Task: estimate the Boltzmann equation in PET-MAD, on a structure that the potential relaxed and DFT didn't result for LaZnGaAs2O (P-3m1) (temperature: 300).
Answer: mean lattice thermal conductivity at 300 K by the Boltzmann equation in a learned potential 4.97 W/(m K), lattice thermal conductivity in its best direction at 300 K by the Boltzmann equation in a learned potential 7.03 W/(m K), lattice thermal conductivity in its worst direction at 300 K by the Boltzmann equation in a learned potential 0.83 W/(m K), ratio of the best direction's lattice thermal conductivity to the worst's at 300 K by the Boltzmann equation in a learned potential 8.51, mean lattice thermal conductivity with one isotope of each element at 300 K by the Boltzmann equation in a learned potential 5.05 W/(m K) and mean width of the phonons, as a share of their frequency, at 300 K by the Boltzmann equation in a learned potential 1.78 %

Q: What does Boltzmann equation in PET-MAD, on a structure that the potential relaxed and DFT didn't give for Ba2AuP (Fm-3m) (temperature: 300)?
A: The mean lattice thermal conductivity at 300 K by the Boltzmann equation in a learned potential is 1.21 W/(m K), the lattice thermal conductivity in its best direction at 300 K by the Boltzmann equation in a learned potential is 1.21 W/(m K), the lattice thermal conductivity in its worst direction at 300 K by the Boltzmann equation in a learned potential is 1.21 W/(m K), the ratio of the best direction's lattice thermal conductivity to the worst's at 300 K by the Boltzmann equation in a learned potential is 1.00, the mean lattice thermal conductivity with one isotope of each element at 300 K by the Boltzmann equation in a learned potential is 1.21 W/(m K) and the mean width of the phonons, as a share of their frequency, at 300 K by the Boltzmann equation in a learned potential is 4.69 %.

Q: What does Boltzmann equation in PET-MAD, on a structure that the potential relaxed and DFT didn't give for Ba2CaBi2 (Cmc21) (temperature: 300)?
A: The mean lattice thermal conductivity at 300 K by the Boltzmann equation in a learned potential is 1.01 W/(m K), the lattice thermal conductivity in its best direction at 300 K by the Boltzmann equation in a learned potential is 1.26 W/(m K), the lattice thermal conductivity in its worst direction at 300 K by the Boltzmann equation in a learned potential is 0.84 W/(m K), the ratio of the best direction's lattice thermal conductivity to the worst's at 300 K by the Boltzmann equation in a learned potential is 1.49, the mean lattice thermal conductivity with one isotope of each element at 300 K by the Boltzmann equation in a learned potential is 1.02 W/(m K) and the mean width of the phonons, as a share of their frequency, at 300 K by the Boltzmann equation in a learned potential is 1.56 %.

Q: What does Boltzmann equation in PET-MAD, on a structure that the potential relaxed and DFT didn't give for NaYSnTe3 (Imm2) (temperature: 300)?
A: The mean lattice thermal conductivity at 300 K by the Boltzmann equation in a learned potential is 1.33 W/(m K), the lattice thermal conductivity in its best direction at 300 K by the Boltzmann equation in a learned potential is 2.29 W/(m K), the lattice thermal conductivity in its worst direction at 300 K by the Boltzmann equation in a learned potential is 0.68 W/(m K), the ratio of the best direction's lattice thermal conductivity to the worst's at 300 K by the Boltzmann equation in a learned potential is 3.38, the mean lattice thermal conductivity with one isotope of each element at 300 K by the Boltzmann equation in a learned potential is 1.34 W/(m K) and the mean width of the phonons, as a share of their frequency, at 300 K by the Boltzmann equation in a learned potential is 4.32 %.

Q: What does Boltzmann equation in PET-MAD, on a structure that the potential relaxed and DFT didn't give for Na5AgBi2Mg2Cd2O12 (P2) (temperature: 300)?
A: The mean lattice thermal conductivity at 300 K by the Boltzmann equation in a learned potential is 2.44 W/(m K), the lattice thermal conductivity in its best direction at 300 K by the Boltzmann equation in a learned potential is 2.99 W/(m K), the lattice thermal conductivity in its worst direction at 300 K by the Boltzmann equation in a learned potential is 2.14 W/(m K), the ratio of the best direction's lattice thermal conductivity to the worst's at 300 K by the Boltzmann equation in a learned potential is 1.40, the mean lattice thermal conductivity with one isotope of each element at 300 K by the Boltzmann equation in a learned potential is 2.45 W/(m K) and the mean width of the phonons, as a share of their frequency, at 300 K by the Boltzmann equation in a learned potential is 3.19 %.

Q: What does Boltzmann equation in PET-OMat, on a structure that the potential relaxed and DFT didn't give for MgNiO2 (P4/mmm) (temperature: 300, grain: 20)?
A: The mean lattice thermal conductivity at 300 K by the Boltzmann equation in a learned potential is 31.95 W/(m K), the lattice thermal conductivity in its best direction at 300 K by the Boltzmann equation in a learned potential is 32.85 W/(m K), the lattice thermal conductivity in its worst direction at 300 K by the Boltzmann equation in a learned potential is 30.16 W/(m K), the ratio of the best direction's lattice thermal conductivity to the worst's at 300 K by the Boltzmann equation in a learned potential is 1.09, the mean lattice thermal conductivity with one isotope of each element at 300 K by the Boltzmann equation in a learned potential is 33.16 W/(m K) and the mean width of the phonons, as a share of their frequency, at 300 K by the Boltzmann equation in a learned potential is 1.57 %.

Task: estimate the Boltzmann equation in PET-MAD, on a structure that the potential relaxed and DFT didn't result for Pb2SnO4 (lead-tin yellow type I) (Pbam) (temperature: 300).
Answer: mean lattice thermal conductivity at 300 K by the Boltzmann equation in a learned potential 2.34 W/(m K), lattice thermal conductivity in its best direction at 300 K by the Boltzmann equation in a learned potential 2.91 W/(m K), lattice thermal conductivity in its worst direction at 300 K by the Boltzmann equation in a learned potential 2.03 W/(m K), ratio of the best direction's lattice thermal conductivity to the worst's at 300 K by the Boltzmann equation in a learned potential 1.43, mean lattice thermal conductivity with one isotope of each element at 300 K by the Boltzmann equation in a learned potential 2.36 W/(m K) and mean width of the phonons, as a share of their frequency, at 300 K by the Boltzmann equation in a learned potential 2.90 %

Q: What does Boltzmann equation in PET-MAD, on a structure that the potential relaxed and DFT didn't give for SrAl2Ge2 (Pnma) (temperature: 300)?
A: The mean lattice thermal conductivity at 300 K by the Boltzmann equation in a learned potential is 3.53 W/(m K), the lattice thermal conductivity in its best direction at 300 K by the Boltzmann equation in a learned potential is 5.58 W/(m K), the lattice thermal conductivity in its worst direction at 300 K by the Boltzmann equation in a learned potential is 2.29 W/(m K), the ratio of the best direction's lattice thermal conductivity to the worst's at 300 K by the Boltzmann equation in a learned potential is 2.43, the mean lattice thermal conductivity with one isotope of each element at 300 K by the Boltzmann equation in a learned potential is 3.65 W/(m K) and the mean width of the phonons, as a share of their frequency, at 300 K by the Boltzmann equation in a learned potential is 1.02 %.

Task: estimate the Boltzmann equation in PET-MAD, on a structure that the potential relaxed and DFT didn't result for CsRb2TlRe4Te8Se2 (R3) (temperature: 300).
Answer: mean lattice thermal conductivity at 300 K by the Boltzmann equation in a learned potential 0.14 W/(m K), lattice thermal conductivity in its best direction at 300 K by the Boltzmann equation in a learned potential 0.14 W/(m K), lattice thermal conductivity in its worst direction at 300 K by the Boltzmann equation in a learned potential 0.13 W/(m K), ratio of the best direction's lattice thermal conductivity to the worst's at 300 K by the Boltzmann equation in a learned potential 1.09, mean lattice thermal conductivity with one isotope of each element at 300 K by the Boltzmann equation in a learned potential 0.14 W/(m K) and mean width of the phonons, as a share of their frequency, at 300 K by the Boltzmann equation in a learned potential 7.40 %

Task: estimate the Boltzmann equation in PET-MAD, on a structure that the potential relaxed and DFT didn't result for RbBaSb (Pnma) (temperature: 300).
Answer: mean lattice thermal conductivity at 300 K by the Boltzmann equation in a learned potential 0.75 W/(m K), lattice thermal conductivity in its best direction at 300 K by the Boltzmann equation in a learned potential 0.80 W/(m K), lattice thermal conductivity in its worst direction at 300 K by the Boltzmann equation in a learned potential 0.69 W/(m K), ratio of the best direction's lattice thermal conductivity to the worst's at 300 K by the Boltzmann equation in a learned potential 1.16, mean lattice thermal conductivity with one isotope of each element at 300 K by the Boltzmann equation in a learned potential 0.75 W/(m K) and mean width of the phonons, as a share of their frequency, at 300 K by the Boltzmann equation in a learned potential 3.20 %

Q: What does Boltzmann equation in PET-MAD, on a structure that the potential relaxed and DFT didn't give for Pd2SnO6 (P-31m) (temperature: 300)?
A: The mean lattice thermal conductivity at 300 K by the Boltzmann equation in a learned potential is 22.29 W/(m K), the lattice thermal conductivity in its best direction at 300 K by the Boltzmann equation in a learned potential is 23.54 W/(m K), the lattice thermal conductivity in its worst direction at 300 K by the Boltzmann equation in a learned potential is 19.77 W/(m K), the ratio of the best direction's lattice thermal conductivity to the worst's at 300 K by the Boltzmann equation in a learned potential is 1.19, the mean lattice thermal conductivity with one isotope of each element at 300 K by the Boltzmann equation in a learned potential is 23.02 W/(m K) and the mean width of the phonons, as a share of their frequency, at 300 K by the Boltzmann equation in a learned potential is 0.77 %.

Q: What does Boltzmann equation in PET-MAD, on a structure that the potential relaxed and DFT didn't give for Ca3N2 (calcium nitride) (Ia-3) (temperature: 300)?
A: The mean lattice thermal conductivity at 300 K by the Boltzmann equation in a learned potential is 5.48 W/(m K), the lattice thermal conductivity in its best direction at 300 K by the Boltzmann equation in a learned potential is 5.48 W/(m K), the lattice thermal conductivity in its worst direction at 300 K by the Boltzmann equation in a learned potential is 5.48 W/(m K), the ratio of the best direction's lattice thermal conductivity to the worst's at 300 K by the Boltzmann equation in a learned potential is 1.00, the mean lattice thermal conductivity with one isotope of each element at 300 K by the Boltzmann equation in a learned potential is 5.50 W/(m K) and the mean width of the phonons, as a share of their frequency, at 300 K by the Boltzmann equation in a learned potential is 2.39 %.

Q: What does Boltzmann equation in PET-OMat, on a structure that the potential relaxed and DFT didn't give for Ge2VO6 (P42/mnm) (temperature: 300)?
A: The mean lattice thermal conductivity at 300 K by the Boltzmann equation in a learned potential is 21.43 W/(m K), the lattice thermal conductivity in its best direction at 300 K by the Boltzmann equation in a learned potential is 24.35 W/(m K), the lattice thermal conductivity in its worst direction at 300 K by the Boltzmann equation in a learned potential is 19.98 W/(m K), the ratio of the best direction's lattice thermal conductivity to the worst's at 300 K by the Boltzmann equation in a learned potential is 1.22, the mean lattice thermal conductivity with one isotope of each element at 300 K by the Boltzmann equation in a learned potential is 22.07 W/(m K) and the mean width of the phonons, as a share of their frequency, at 300 K by the Boltzmann equation in a learned potential is 1.27 %.

Q: What does Boltzmann equation in PET-MAD, on a structure that the potential relaxed and DFT didn't give for ZnBe2S3 (Cc) (temperature: 300)?
A: The mean lattice thermal conductivity at 300 K by the Boltzmann equation in a learned potential is 20.13 W/(m K), the lattice thermal conductivity in its best direction at 300 K by the Boltzmann equation in a learned potential is 22.43 W/(m K), the lattice thermal conductivity in its worst direction at 300 K by the Boltzmann equation in a learned potential is 17.74 W/(m K), the ratio of the best direction's lattice thermal conductivity to the worst's at 300 K by the Boltzmann equation in a learned potential is 1.26, the mean lattice thermal conductivity with one isotope of each element at 300 K by the Boltzmann equation in a learned potential is 21.17 W/(m K) and the mean width of the phonons, as a share of their frequency, at 300 K by the Boltzmann equation in a learned potential is 0.57 %.

When MgSiN2 (Pna21) is measured, the thermal conductivity is 23 W/(m K) (polycrystal, 300 K).
Q: What does Boltzmann equation in PET-MAD, on a structure that the potential relaxed and DFT didn't give for chalcopyrite magnesium silicon nitride (temperature: 300)?
A: The mean lattice thermal conductivity at 300 K by the Boltzmann equation in a learned potential is 54.99 W/(m K), the lattice thermal conductivity in its best direction at 300 K by the Boltzmann equation in a learned potential is 56.56 W/(m K), the lattice thermal conductivity in its worst direction at 300 K by the Boltzmann equation in a learned potential is 51.85 W/(m K), the ratio of the best direction's lattice thermal conductivity to the worst's at 300 K by the Boltzmann equation in a learned potential is 1.09, the mean lattice thermal conductivity with one isotope of each element at 300 K by the Boltzmann equation in a learned potential is 58.58 W/(m K) and the mean width of the phonons, as a share of their frequency, at 300 K by the Boltzmann equation in a learned potential is 0.39 %.

Q: What does Boltzmann equation in PET-MAD, on a structure that the potential relaxed and DFT didn't give for SrZnAsH (P3m1) (temperature: 300, grain: 50)?
A: The mean lattice thermal conductivity at 300 K by the Boltzmann equation in a learned potential is 4.50 W/(m K), the lattice thermal conductivity in its best direction at 300 K by the Boltzmann equation in a learned potential is 5.03 W/(m K), the lattice thermal conductivity in its worst direction at 300 K by the Boltzmann equation in a learned potential is 3.46 W/(m K), the ratio of the best direction's lattice thermal conductivity to the worst's at 300 K by the Boltzmann equation in a learned potential is 1.45, the mean lattice thermal conductivity with one isotope of each element at 300 K by the Boltzmann equation in a learned potential is 4.57 W/(m K) and the mean width of the phonons, as a share of their frequency, at 300 K by the Boltzmann equation in a learned potential is 1.43 %.

Task: estimate the Boltzmann equation in PET-MAD, on a structure that the potential relaxed and DFT didn't result for KSi2As3 (C2/c) (temperature: 300).
Answer: mean lattice thermal conductivity at 300 K by the Boltzmann equation in a learned potential 1.70 W/(m K), lattice thermal conductivity in its best direction at 300 K by the Boltzmann equation in a learned potential 2.28 W/(m K), lattice thermal conductivity in its worst direction at 300 K by the Boltzmann equation in a learned potential 0.56 W/(m K), ratio of the best direction's lattice thermal conductivity to the worst's at 300 K by the Boltzmann equation in a learned potential 4.06, mean lattice thermal conductivity with one isotope of each element at 300 K by the Boltzmann equation in a learned potential 1.74 W/(m K) and mean width of the phonons, as a share of their frequency, at 300 K by the Boltzmann equation in a learned potential 1.33 %

Q: What does Boltzmann equation in PET-MAD, on a structure that the potential relaxed and DFT didn't give for MgSb2O6 (magnesium antimonate) (P42/mnm) (temperature: 300)?
A: The mean lattice thermal conductivity at 300 K by the Boltzmann equation in a learned potential is 27.45 W/(m K), the lattice thermal conductivity in its best direction at 300 K by the Boltzmann equation in a learned potential is 30.04 W/(m K), the lattice thermal conductivity in its worst direction at 300 K by the Boltzmann equation in a learned potential is 26.16 W/(m K), the ratio of the best direction's lattice thermal conductivity to the worst's at 300 K by the Boltzmann equation in a learned potential is 1.15, the mean lattice thermal conductivity with one isotope of each element at 300 K by the Boltzmann equation in a learned potential is 27.82 W/(m K) and the mean width of the phonons, as a share of their frequency, at 300 K by the Boltzmann equation in a learned potential is 0.75 %.

Q: What does Boltzmann equation in PET-MAD, on a structure that the potential relaxed and DFT didn't give for Li2HfP2 (P-3m1) (temperature: 300, grain: 50) (remark: without scattering by electrons)?
A: The mean lattice thermal conductivity at 300 K by the Boltzmann equation in a learned potential is 7.88 W/(m K), the lattice thermal conductivity in its best direction at 300 K by the Boltzmann equation in a learned potential is 9.07 W/(m K), the lattice thermal conductivity in its worst direction at 300 K by the Boltzmann equation in a learned potential is 5.49 W/(m K), the ratio of the best direction's lattice thermal conductivity to the worst's at 300 K by the Boltzmann equation in a learned potential is 1.65, the mean lattice thermal conductivity with one isotope of each element at 300 K by the Boltzmann equation in a learned potential is 8.01 W/(m K) and the lattice thermal conductivity along a at 300 K by the Boltzmann equation in a learned potential is 9.07 W/(m K).

Measurements on Al2SiO5 (Pnnm) find a thermal conductivity of 6.57 W/(m K) (polycrystal, 303 K, steady-state).
Task: estimate the Boltzmann equation in PET-MAD, on a structure that the potential relaxed and DFT didn't result for Al2SiO5 (Pnnm) (temperature: 300).
Answer: mean lattice thermal conductivity at 300 K by the Boltzmann equation in a learned potential 10.54 W/(m K), lattice thermal conductivity in its best direction at 300 K by the Boltzmann equation in a learned potential 13.07 W/(m K), lattice thermal conductivity in its worst direction at 300 K by the Boltzmann equation in a learned potential 7.42 W/(m K), ratio of the best direction's lattice thermal conductivity to the worst's at 300 K by the Boltzmann equation in a learned potential 1.76, mean lattice thermal conductivity with one isotope of each element at 300 K by the Boltzmann equation in a learned potential 10.56 W/(m K) and mean width of the phonons, as a share of their frequency, at 300 K by the Boltzmann equation in a learned potential 1.78 %

Q: What does Boltzmann equation in PET-MAD, on a structure that the potential relaxed and DFT didn't give for BeGa2GeN4 (I-4) (temperature: 300)?
A: The mean lattice thermal conductivity at 300 K by the Boltzmann equation in a learned potential is 72.13 W/(m K), the lattice thermal conductivity in its best direction at 300 K by the Boltzmann equation in a learned potential is 74.48 W/(m K), the lattice thermal conductivity in its worst direction at 300 K by the Boltzmann equation in a learned potential is 67.45 W/(m K), the ratio of the best direction's lattice thermal conductivity to the worst's at 300 K by the Boltzmann equation in a learned potential is 1.10, the mean lattice thermal conductivity with one isotope of each element at 300 K by the Boltzmann equation in a learned potential is 82.28 W/(m K) and the mean width of the phonons, as a share of their frequency, at 300 K by the Boltzmann equation in a learned potential is 0.27 %.

Q: What does Boltzmann equation in PET-MAD, on a structure that the potential relaxed and DFT didn't give for Lu2S3 (Immm) (temperature: 300)?
A: The mean lattice thermal conductivity at 300 K by the Boltzmann equation in a learned potential is 9.22 W/(m K), the lattice thermal conductivity in its best direction at 300 K by the Boltzmann equation in a learned potential is 11.68 W/(m K), the lattice thermal conductivity in its worst direction at 300 K by the Boltzmann equation in a learned potential is 5.49 W/(m K), the ratio of the best direction's lattice thermal conductivity to the worst's at 300 K by the Boltzmann equation in a learned potential is 2.13, the mean lattice thermal conductivity with one isotope of each element at 300 K by the Boltzmann equation in a learned potential is 9.27 W/(m K) and the mean width of the phonons, as a share of their frequency, at 300 K by the Boltzmann equation in a learned potential is 1.28 %.

Q: What does Boltzmann equation in PET-MAD, on a structure that the potential relaxed and DFT didn't give for MgBe2V2O8 (P-3) (temperature: 300)?
A: The mean lattice thermal conductivity at 300 K by the Boltzmann equation in a learned potential is 13.24 W/(m K), the lattice thermal conductivity in its best direction at 300 K by the Boltzmann equation in a learned potential is 14.73 W/(m K), the lattice thermal conductivity in its worst direction at 300 K by the Boltzmann equation in a learned potential is 10.26 W/(m K), the ratio of the best direction's lattice thermal conductivity to the worst's at 300 K by the Boltzmann equation in a learned potential is 1.44, the mean lattice thermal conductivity with one isotope of each element at 300 K by the Boltzmann equation in a learned potential is 13.29 W/(m K) and the mean width of the phonons, as a share of their frequency, at 300 K by the Boltzmann equation in a learned potential is 1.22 %.

Task: estimate the Boltzmann equation in PET-MAD, on a structure that the potential relaxed and DFT didn't result for Y4Al2O9 (P21/c) (temperature: 300).
Answer: mean lattice thermal conductivity at 300 K by the Boltzmann equation in a learned potential 2.35 W/(m K), lattice thermal conductivity in its best direction at 300 K by the Boltzmann equation in a learned potential 2.91 W/(m K), lattice thermal conductivity in its worst direction at 300 K by the Boltzmann equation in a learned potential 2.03 W/(m K), ratio of the best direction's lattice thermal conductivity to the worst's at 300 K by the Boltzmann equation in a learned potential 1.44, mean lattice thermal conductivity with one isotope of each element at 300 K by the Boltzmann equation in a learned potential 2.35 W/(m K) and mean width of the phonons, as a share of their frequency, at 300 K by the Boltzmann equation in a learned potential 2.74 %